[DFT (PBE)] HfZr₂Ni₃Al₃ (Amm2), (010) face, 11.9 Å thick layer: surface energy = 2.10 J/m2
[PET-OMat-S (machine-learned potential)] In2GaAlSb2As2 (Pmm2): bulk modulus = 47 GPa
[DFT-LDA] InAl4P5 (Cm), neutral Al vacancy (site 2 of 4), 30-atom cell, from the pure elements (remark: doubtful: it includes the strain energy of another functional's geometry): formation energy = 5.36 eV
[DFT (PBEsol)] CaMg₁₄Mn (Amm2): lattice constant a = 10.21 Å, lattice constant b = 6.351 Å, lattice constant c = 11.19 Å
[DFT-LDA] SnPbO2 (P4/nmm), sheet, 2 layers: electron affinity = 3.84 eV
[DFT (PBEsol)] Heusler Co₂MnGa (Fm3̄m), (110) face, 8.0 Å thick layer: density of states within about 0.2 eV of the Fermi level = 0.993 states/eV per atom, spin polarisation near the Fermi level = 18.63 %, largest spin moment on one atom = 3.046 μB
[DFT (PBEsol)] C54-titanium disilicide, neutral V_Ti center, 36-atom cell, Si-rich growth conditions: formation energy = 2.11 eV
[DFT (PBEsol)] gallium(II) sulfide (GaS), Br_S center in a sheet, 1 of 18 replaced (remark: doubtful): work function = 4.09 eV
[vdW-DF-C09] Li₂CoNiO₄ (Imma): density of states within about 0.4 eV of the Fermi level = 0.307 states/eV per atom, spin polarisation near the Fermi level = 65.40 %, largest spin moment on one atom = 0.795 μB
[HSEsol] ordered Mg₀.₅Zn₀.₅O (R3̄m), (0001) biaxial strain ε = +2.4% (a {111} plane of the underlying cubic structure): calculated widest gap near the Fermi level = 4.130 eV, calculated gap between filled and empty levels = 4.130 eV [experiment: Mg0.5Zn0.5O (alloy, P63mc): band gap = 4.5 eV (film)]
[HSE06@PBE] GeSnSSe (R3m), (112̄0) face, 8.0 Å thick layer: electron affinity = 3.70 eV
[DFT (PBEsol)] Ag2CuSn (P21/m), (010) surface, 6.9 Å film: work function = 4.56 eV